DFT results

At the PET-OMat-S (machine-learned potential) level, Sn₄ReTa₃W₄ [Amm2] (remark: without LO-TO splitting) shows a highest zone-center phonon frequency of 193 cm⁻¹.

According to PBEsol+DMFT, Pt₅Cr [Pm] (ε_[010] = +2.4%, uniaxial) has a largest lasting moment of a d shell in the paramagnet of 3.426 μB and a largest instantaneous moment of a d shell of 3.683 μB.

According to r2SCAN, ScLuP₂ [R3̄m] has a volume of 20.0 Å³ per atom.

At the MS-B86bl level, VMo₃S₈ [P6̄m2] ((0001) biaxial strain, ε = -0.75%) shows a net magnetic moment of 0.08 μB per atom.

According to PET-OMAD-S (machine-learned potential), GeSiO4 [I41md] (-3% biaxial strain in the (001) plane) has a volume of 8.3 Å³ per atom.

At the r2SCAN+D3(BJ)-ATM level, C₈H₈N₄O₂ [P2₁/c] shows a calculated band gap of 4.63 eV.

According to r2SCAN+D3(BJ), Pd3Nb2S8 [P-3m1] has a lattice constant a of 7.205 Å, a lattice constant c of 6.898 Å, a density of 4.078 g/cm³ and a mean distance to the nearest neighbour of 2.290 Å.

According to r2SCAN, AgCuIr₈ [P4/m] has a density of 19.97 g/cm³, a mean distance to the nearest neighbour of 2.659 Å, a lattice constant a of 6.081 Å, a lattice constant c of 3.842 Å and a mean distance from the Ir site to its 12 nearest neighbours of 2.718 Å.

At the HSE06 level, inverse Heusler Mn2CoAl [F-43m] (remark: doubtful) shows a net magnetic moment of 0.50 μB per atom. In the lab, it shows a saturation moment per atom of 0.5 μB (inverse Heusler).

At the LDA level, scandium disilicide [Cmcm] shows a volume of 15.8 Å³ per atom. Measurements on ScSi2 (P6/mmm) find a volume of 15.02 Å³/atom (diffraction).

According to LDA, Co₄V₃ZrGe₄ [Pm] (keeping the V₃WCo₄Ge₄ lattice) has a density of states within about 0.4 eV of the Fermi level of 0.843 states/eV per atom.

According to PBEsol, tantalum carbide [P6₃mc] (keeping the TaN lattice) (remark: doubtful) has a mean Fermi velocity of 3.922 10⁵ m/s.

According to PBEsol, a 2D sheet of BiSb₃SeTe₅ (uniaxial strain ε_yy = +4%, y in-plane and ⊥ shortest lattice vector) has a mean electron effective mass of 0.10 electron masses.

According to PBEsol, manganese silicon telluride [P3̄1c] (remark: not the ground state) has a formation energy of 0.00 eV per atom.

According to ωB97X, Ba2SeH2 [I4/mmm] (+1.6% uniaxial strain along [100], other dimensions held) has a calculated smallest direct gap of 7.568 eV.

At the TM level, Zr₅SSe₅Te₄ [P3m1] shows a density of states within about 0.4 eV of the Fermi level of 0.283 states/eV per atom.